Simulation summary

[DFT (LDA)] TaSiAs (P4/nmm), (100) surface plane, 10.4 Å thick: near-Fermi-level density of states (DOS, window half-width ≈ 0.2 eV) = 0.461 states/eV per atom
[DFT (LDA)] WMo₃ (Cmmm), (010) surface plane, 11.1 Å thick: calculated band gap = 0.00 eV
[DFT (LDA)] tantalum pentoxide (Pbam): cell volume per atom = 16.6 Å^3/atom [experimental value: Ta2O5 (Pmmm): volume = 12.73 Å³/atom (diffraction)]
[PET-OMAD-S (machine-learned potential)] W₃Mo₂Si₁₀ (C2/m): E_f = -0.51 eV atom⁻¹
[rev-vdW-DF2] zinc-blende boron nitride: calculated band gap = 4.57 eV [experimental value: band gap = 6.5 eV (cubic, 300 K)]
[rev-vdW-DF2] PbPTe₃ (R3̄) (remark: doubtful): m_e* = 0.40 mₑ
[DFT-PBE] AuAg (R3̄m), (112̄0) surface plane, 5.8 Å thick: surface energy per unit area = 0.91 J/m2
[DFT (LDA)] ε-Ti2N (P42/mnm), neutral O interstitial, 24-atom cell, Ti-rich (remark: doubtful: it includes the strain energy of another functional's geometry): energy of formation = -4.34 eV
[DFT-PBE] Al₄As₃Sb (R3m): calculated smallest valence-to-conduction band gap at the same k-point = 0.606 eV
[DFT-PBEsol] MgSc₂Ga₂ (P4/mbm), cadmium substituting for gallium (Cd_Ga), dopant: Cd, 25% (remark: doubtful): unit cell dimension c = 3.661 Å, per-atom volume change ΔV/V_0 = 3.216 %
[hybrid DFT (HSE06)] Mg₅ZnO₆ (Cmmm): calculated smallest valence-to-conduction band gap at the same k-point = 5.721 eV
[SevenNet-l3i5 (machine-learned potential)] Mg3STe2 (P3m1), (11-20) surface, 8.7 Å film: surface energy per unit area = 0.27 J/m2
[DFT-PBEsol] chromium(II) fluoride (P2₁/c), (001) surface plane, 4.7 Å thick: largest atomic spin magnetic moment = 2.994 μB
[rev-vdW-DF2] TiSnSe2Te2 (Pm), sheet, 1 layer: E_f = -0.45 eV atom⁻¹
[DFT-PBEsol] Cd₃Hg₂Te₅ (I4̄m2), (100) surface plane, 4.6 Å thick: ionization energy = 5.20 eV
[WC] TaV₂MoO₆ (R3) (remark: doubtful: it includes the strain energy of another functional's geometry): alloy formation enthalpy from the R3 parent compounds V₃MoO₆ and Ta₃MoO₆ = -48.03 meV atom⁻¹
[DFT (LDA)] Zn₅Se₄Te (R3m): a = 4.007 Å, unit cell dimension c = 49.06 Å, crystallographic density D_x = 5.624 g/cm3, average nearest-neighbor distance ⟨d_NN⟩ = 2.429 Å, minimum distance between any two atoms = 2.402 Å
[PBEsol+D3(BJ)] gallium nitride (remark: doubtful: it includes the strain energy of another functional's geometry): E_f = -0.59 eV atom⁻¹ [experimental value: formation enthalpy = -37.7 kcal/mol (N2 equilibrium pressure)]
[DFT (r2SCAN)] V₂WO₈ (P2): cell volume per atom = 12.8 Å^3/atom
[vdW-DF-C09] aluminum nitride, (112̄0) surface plane, 6.3 Å thick: electron affinity χ = 3.20 eV [experimental value: AlN (P63mc): electron affinity = 1.9 eV]
[PET-OMat-S (machine-learned potential)] Th₃Co₃SnPb₂ (Amm2): S-wave velocity of the polycrystalline material = 1.879 km/s, Debye characteristic temperature from elastic data = 223.6 K
[DFT-PBE] Sr₃CrN₃ (P6₃/m), cobalt substituting for chromium (Co_Cr), substituted fraction x = 1/4: substitution energy E_sub = 2.12 eV
[SCAN] Y2GeSiO7 (Cm) (remark: doubtful: it includes the strain energy of another functional's geometry): E_f = -3.23 eV atom⁻¹
[DFT-PBEsol] Zn3Ta2O8 (C2/c), neutral Ta-on-Zn antisite (site 1 of 2), 26-atom cell (remark: doubtful: the moment doesn't fit the electron count, so bands are partly filled on this k-mesh): calculated widest gap in the density of states around E_F = 3.062 eV, calculated HOMO-LUMO gap = 0.000 eV [experimental value: undoped Zn3Ta2O8 (C2/c): band gap = 4.5 eV (powder, UV-Vis diffuse reflectance)]